Simulation summary

Sc2In2AlN5 (R3m) by r2SCAN meta-GGA (remark: doubtful) → average lattice thermal conductivity at room temperature 6.444 W/(m·K), lattice thermal conductivity parallel to c (300 K) 4.926 W/(m·K), direction-averaged lattice contribution to the thermal conductivity at room temperature with every element isotopically pure 6.450 W/(m·K)
BaAu2O4 (I41/a) by PET-OMat-S (machine-learned potential) → average lattice thermal conductivity at room temperature 8.683 W/(m·K), lattice contribution to the thermal conductivity normal to the c axis at room temperature 8.188 W/(m·K), lattice thermal conductivity parallel to c (300 K) 9.672 W/(m·K), direction-averaged lattice contribution to the thermal conductivity at room temperature with every element isotopically pure 8.709 W/(m·K)
Sn (Cmcm) by PET-OMat-S (machine-learned potential) → average lattice thermal conductivity at room temperature 5.748 W/(m·K), direction-averaged lattice contribution to the thermal conductivity at room temperature with every element isotopically pure 5.882 W/(m·K); vs measured: Sn (I41/amd): thermal conductivity = 0.64 W/(cm K) (293 K)
zincblende GaSb by DFT (PBEsol) → average lattice thermal conductivity at room temperature 32.01 W/(m·K), direction-averaged lattice contribution to the thermal conductivity at room temperature with every element isotopically pure 32.87 W/(m·K); vs measured: thermal conductivity = 0.33 W/(cm K) (cubic, 300 K)
CuSi2P3 (Imm2), at 9 GPa by PET-OMAD-S (machine-learned potential) → average lattice thermal conductivity at room temperature 20.10 W/(m·K), direction-averaged lattice contribution to the thermal conductivity at room temperature with every element isotopically pure 20.38 W/(m·K)
CaCN2 (R-3m) by r2SCAN meta-GGA → average lattice thermal conductivity at room temperature 18.27 W/(m·K), lattice contribution to the thermal conductivity normal to the c axis at room temperature 18.21 W/(m·K), lattice thermal conductivity parallel to c (300 K) 18.40 W/(m·K), direction-averaged lattice contribution to the thermal conductivity at room temperature with every element isotopically pure 18.56 W/(m·K)
CdHgS2 (P3m1), biaxial ε∥ = -1.2%, (0001) plane by PET-OMat-S (machine-learned potential) → average lattice thermal conductivity at room temperature 2.140 W/(m·K), lattice contribution to the thermal conductivity normal to the c axis at room temperature 2.285 W/(m·K), lattice thermal conductivity parallel to c (300 K) 1.850 W/(m·K), direction-averaged lattice contribution to the thermal conductivity at room temperature with every element isotopically pure 2.167 W/(m·K)
YNiSb (F-43m) by DFT (PBEsol) → average lattice thermal conductivity at room temperature 9.446 W/(m·K), direction-averaged lattice contribution to the thermal conductivity at room temperature with every element isotopically pure 9.699 W/(m·K); vs measured: thermal conductivity = 2.3 W/(m K) (300 K, lattice part)
CdZn2S3 (Cmc21) by PET-MAD-S 1.6 (machine-learned potential) → average lattice thermal conductivity at room temperature 9.034 W/(m·K), direction-averaged lattice contribution to the thermal conductivity at room temperature with every element isotopically pure 9.491 W/(m·K)
InAl3P4 (R3m) by PET-MAD-S 1.6+D3(BJ) (machine-learned potential) → average lattice thermal conductivity at room temperature 35.82 W/(m·K), lattice contribution to the thermal conductivity normal to the c axis at room temperature 47.23 W/(m·K), lattice thermal conductivity parallel to c (300 K) 13.00 W/(m·K), direction-averaged lattice contribution to the thermal conductivity at room temperature with every element isotopically pure 35.89 W/(m·K)
Mg2ZnC3N6 (C2/m) by r2SCAN meta-GGA → average lattice thermal conductivity at room temperature 7.399 W/(m·K)
MgZnTe2 (P-4m2) by r2SCAN meta-GGA → average lattice thermal conductivity at room temperature 12.60 W/(m·K), lattice contribution to the thermal conductivity normal to the c axis at room temperature 13.12 W/(m·K), lattice thermal conductivity parallel to c (300 K) 11.57 W/(m·K), direction-averaged lattice contribution to the thermal conductivity at room temperature with every element isotopically pure 13.12 W/(m·K)
zincblende CdTe (F-43m), +3% uniaxial deformation along [001] by PET-OMat-S (machine-learned potential) → average lattice thermal conductivity at room temperature 5.747 W/(m·K), lattice contribution to the thermal conductivity normal to the c axis at room temperature 5.665 W/(m·K), lattice thermal conductivity parallel to c (300 K) 5.912 W/(m·K), direction-averaged lattice contribution to the thermal conductivity at room temperature with every element isotopically pure 5.844 W/(m·K); vs measured: unstrained CdTe (F-43m): thermal conductivity = 6.28 W/(m K); unstrained CdTe (zincblende, F-43m): thermal conductivity = 0.06 W/(cm K), thermal conductivity = 0.0628 W/(cm K) (approximate)
SiSSe (Cmmm), P = 8 GPa by rev-vdW-DF2 (remark: doubtful) → average lattice thermal conductivity at room temperature 11.09 W/(m·K), direction-averaged lattice contribution to the thermal conductivity at room temperature with every element isotopically pure 11.66 W/(m·K)
PbZrO3 (R-3) by r2SCAN meta-GGA (remark: doubtful: two programs disagree under PBEsol) → average lattice thermal conductivity at room temperature 5.848 W/(m·K), lattice contribution to the thermal conductivity normal to the c axis at room temperature 8.222 W/(m·K), direction-averaged lattice contribution to the thermal conductivity at room temperature with every element isotopically pure 5.869 W/(m·K); vs measured: PbZrO3 (Pbam): thermal conductivity = 0.0136 W/(cm K) (ceramic, 345.2 K, 74.5% dense, measured in vacuum)
MgMoN2 (P63/mmc), +1.6% uniaxial strain along [11-20] by PET-OMat-S+D3(BJ) (machine-learned potential) → average lattice thermal conductivity at room temperature 57.73 W/(m·K), lattice contribution to the thermal conductivity normal to the c axis at room temperature 71.97 W/(m·K), lattice thermal conductivity parallel to c (300 K) 29.25 W/(m·K), direction-averaged lattice contribution to the thermal conductivity at room temperature with every element isotopically pure 71.49 W/(m·K)
Sr2SCl2 (P-3m1) by rev-vdW-DF2 (remark: doubtful: two programs disagree under rev-vdW-DF2) → average lattice thermal conductivity at room temperature 1.822 W/(m·K), lattice contribution to the thermal conductivity normal to the c axis at room temperature 2.040 W/(m·K), lattice thermal conductivity parallel to c (300 K) 1.385 W/(m·K), direction-averaged lattice contribution to the thermal conductivity at room temperature with every element isotopically pure 1.829 W/(m·K)
SnSi7 (Amm2) by PET-MAD-S 1.6 (machine-learned potential) → average lattice thermal conductivity at room temperature 45.74 W/(m·K), direction-averaged lattice contribution to the thermal conductivity at room temperature with every element isotopically pure 50.53 W/(m·K)
BC8 Si, P = 1.5 GPa by PET-MAD-S 1.6 (machine-learned potential) (remark: metallic, and in good metals electrons carry most of the heat; the lattice part leaves out scattering by electrons, so may be too high) → average lattice thermal conductivity at room temperature 36.12 W/(m·K), direction-averaged lattice contribution to the thermal conductivity at room temperature with every element isotopically pure 37.24 W/(m·K); vs measured: Si (Ia-3) at ambient pressure: thermal conductivity = 20 W/(m K) (polycrystal, 300 K, measured total)
MgGa2O4 (R3m) by r2SCAN meta-GGA (remark: doubtful) → average lattice thermal conductivity at room temperature 19.26 W/(m·K), lattice contribution to the thermal conductivity normal to the c axis at room temperature 19.30 W/(m·K), direction-averaged lattice contribution to the thermal conductivity at room temperature with every element isotopically pure 19.43 W/(m·K); vs measured: MgGa2O4 (spinel, Fd-3m): thermal conductivity = 16.26 W/(m K) (single crystal, 298 K)
HgO (I4/m) by PET-OMAD-S (machine-learned potential) (remark: doubtful: it relaxed to a cell whose proportions differ from the given one's by over 8%) → average lattice thermal conductivity at room temperature 2.179 W/(m·K), lattice contribution to the thermal conductivity normal to the c axis at room temperature 2.666 W/(m·K), lattice thermal conductivity parallel to c (300 K) 1.205 W/(m·K), direction-averaged lattice contribution to the thermal conductivity at room temperature with every element isotopically pure 2.183 W/(m·K)
Ga4InAl2N7 (R3m) by r2SCAN meta-GGA (remark: doubtful) → average lattice thermal conductivity at room temperature 7.597 W/(m·K), lattice contribution to the thermal conductivity normal to the c axis at room temperature 7.587 W/(m·K), direction-averaged lattice contribution to the thermal conductivity at room temperature with every element isotopically pure 7.620 W/(m·K)
ZrCoBi (F-43m) by DFT (PBEsol) → average lattice thermal conductivity at room temperature 17.66 W/(m·K), direction-averaged lattice contribution to the thermal conductivity at room temperature with every element isotopically pure 18.00 W/(m·K); vs measured: thermal conductivity = 9 W/(m K) (polycrystal, 295 K, less the electrons' part)
Mg3BN3 (P4/mmm), -1% biaxial strain in the (001) plane by PET-MAD-S 1.6 (machine-learned potential) → average lattice thermal conductivity at room temperature 19.38 W/(m·K), lattice contribution to the thermal conductivity normal to the c axis at room temperature 22.61 W/(m·K), lattice thermal conductivity parallel to c (300 K) 12.92 W/(m·K), direction-averaged lattice contribution to the thermal conductivity at room temperature with every element isotopically pure 20.23 W/(m·K)
LiS (P-1) by r2SCAN meta-GGA → average lattice thermal conductivity at room temperature 4.990 W/(m·K), direction-averaged lattice contribution to the thermal conductivity at room temperature with every element isotopically pure 5.031 W/(m·K)
wurtzite CdS (P63mc) by PET-OMat-S (machine-learned potential) → average lattice thermal conductivity at room temperature 15.56 W/(m·K), lattice contribution to the thermal conductivity normal to the c axis at room temperature 14.96 W/(m·K), lattice thermal conductivity parallel to c (300 K) 16.76 W/(m·K), direction-averaged lattice contribution to the thermal conductivity at room temperature with every element isotopically pure 16.29 W/(m·K); vs measured: thermal conductivity = 0.2 W/(cm K) (300 K), thermal conductivity = 14 W/(m K) (greenockite, in the basal plane), thermal conductivity = 20 W/(m K) (along c, 300 K)
zincblende GaN, +0.75% uniaxial deformation along [111] by PET-OMat-S (machine-learned potential) → average lattice thermal conductivity at room temperature 183.0 W/(m·K), lattice contribution to the thermal conductivity normal to the c axis at room temperature 184.2 W/(m·K), lattice thermal conductivity parallel to c (300 K) 180.6 W/(m·K), direction-averaged lattice contribution to the thermal conductivity at room temperature with every element isotopically pure 261.0 W/(m·K); vs measured: GaN (P63mc): thermal conductivity = 2 W/(cm K) (single crystal, 1e+18 carriers per cm³, in the basal plane, 298 K, n-type, laser flash); unstrained GaN (P63mc): thermal conductivity = 200 W/(m K) (along c); unstrained GaN (phase not stated): thermal conductivity = 2.3 W/(cm K) (single crystal, freestanding bulk, low dislocation density)
Cd3S2Te (I-4m2) by PET-OMat-S (machine-learned potential) → average lattice thermal conductivity at room temperature 4.395 W/(m·K), lattice contribution to the thermal conductivity normal to the c axis at room temperature 4.984 W/(m·K), direction-averaged lattice contribution to the thermal conductivity at room temperature with every element isotopically pure 4.480 W/(m·K)
wurtzite AlN (P63mc), biaxial ε∥ = -2.25%, (11-20) plane by PET-OMAD-S (machine-learned potential) → average lattice thermal conductivity at room temperature 341.3 W/(m·K), lattice contribution to the thermal conductivity normal to the c axis at room temperature 344.5 W/(m·K), lattice thermal conductivity parallel to c (300 K) 335.0 W/(m·K), direction-averaged lattice contribution to the thermal conductivity at room temperature with every element isotopically pure 341.8 W/(m·K); vs measured: unstrained AlN (2H, P63mc): thermal conductivity = 2.85 W/(cm K); unstrained AlN (wurtzite, P63mc): thermal conductivity = 260 W/(m K), thermal conductivity = 180 W/(m K) (ceramic)
SrCaO2 (P4/mmm), SL with (m, n) = (1, 1) by r2SCAN meta-GGA → average lattice thermal conductivity at room temperature 8.175 W/(m·K), lattice contribution to the thermal conductivity normal to the c axis at room temperature 8.633 W/(m·K), lattice thermal conductivity parallel to c (300 K) 7.258 W/(m·K), direction-averaged lattice contribution to the thermal conductivity at room temperature with every element isotopically pure 8.225 W/(m·K)
wurtzite ZnTe (P63mc) by r2SCAN meta-GGA → average lattice thermal conductivity at room temperature 16.82 W/(m·K), lattice contribution to the thermal conductivity normal to the c axis at room temperature 16.80 W/(m·K), lattice thermal conductivity parallel to c (300 K) 16.86 W/(m·K), direction-averaged lattice contribution to the thermal conductivity at room temperature with every element isotopically pure 17.44 W/(m·K); vs measured: ZnTe (cubic, F-43m): thermal conductivity = 0.18 W/(cm K) (300 K)
InN (F-43m) by r2SCAN meta-GGA → average lattice thermal conductivity at room temperature 118.1 W/(m·K), direction-averaged lattice contribution to the thermal conductivity at room temperature with every element isotopically pure 119.6 W/(m·K); vs measured: InN (P63mc): thermal conductivity = 120 W/(m K) (295 K)